First-principles data

## Nb3Cr5 (Im-3m)
r²SCAN results
volume: 13.9 A^3/atom

## K3Mg2F7 (I4/mmm), -2% biaxial strain in the (001) plane
GGA-PBEsol results
volume: 13.5 A^3/atom

## YBrClI (P-1)
r2SCAN+D3(BJ) results
volume: 30.5 A^3/atom

## IrCo4Ni2 (R3m), (0001) in-plane biaxial strain of -1%
PET-OMat-S (machine-learned potential) results
volume: 11.4 A^3/atom

## Au2NiSn (R3m)
GGA-PBEsol results
volume: 17.9 A^3/atom

## SbSe2 (C2/m), (001) in-plane biaxial strain of +3%
HSE06+D3 results
volume: 29.7 A^3/atom

## Au4Ga3Sb3 (P3m1)
r²SCAN results
volume: 22.1 A^3/atom

## Mn2Fe2Ni3 (R3m)
PET-OMat-S (machine-learned potential) results
volume: 10.7 A^3/atom

## L21 Co2FeAl, (110) in-plane biaxial strain of +1.6%
EAM (force field) results
volume: 12.4 A^3/atom

## MnS6F2 (C2/m), opposite spins on successive (010) layers
rev-vdW-DF2 results
volume: 18.5 A^3/atom

## W3Au (Pm-3n), ε_[111] = -1.6%, uniaxial
HSE results
volume: 16.0 A^3/atom

## tantalum monoboride (Cmcm)
PET-MAD-S 1.6 (machine-learned potential) results
volume: 11.2 A^3/atom
experiment: volume 11.21 Å³/atom (diffraction)

## CoZr4N5 (I4/m)
PET-OMat-S (machine-learned potential) results
remark: not the ground state
volume: 11.7 A^3/atom

## Ru6Cd5P (Immm)
HSE results
remark: doubtful
volume: 16.2 A^3/atom

## CrFe3 (P4/mmm)
PET-OMat-S (machine-learned potential) results
volume: 11.4 A^3/atom

## CoMn2Ni6 (C2/m)
SevenNet-0 (machine-learned potential) results
volume: 11.1 A^3/atom

## C5FeO5 (C2/c), (001) in-plane biaxial strain of +2%
rVV10 results
volume: 15.5 A^3/atom
experiment: unstrained C5FeO5 (C2/c): volume 16.01 Å³/atom (diffraction)

## HfNb4Se7Te3 (P3m1)
rev-vdW-DF2 results
volume: 23.6 A^3/atom

## niccolite (nickel monoarsenide)
r²SCAN results
volume: 14.1 A^3/atom
experiment: volume 14.07 Å³/atom (diffraction)

## Ca2CdPBi (Cmc21)
r²SCAN results
volume: 27.1 A^3/atom

## Sn4Ge2Se3Te3 (P2/m), -1% biaxial strain in the (001) plane
r²SCAN results
volume: 27.5 A^3/atom

## FeCoAl2 (P4/mmm)
SCAN+rVV10 results
remark: doubtful
volume: 11.5 A^3/atom

## C4N5S3 (P-1)
HSE06+D3(BJ) results
volume: 13.5 A^3/atom
experiment: volume 14.26 Å³/atom (293 K, diffraction)

## ordered Ge0.5Si0.5O2 (Cmmm)
GGA-PBEsol results
volume: 8.6 A^3/atom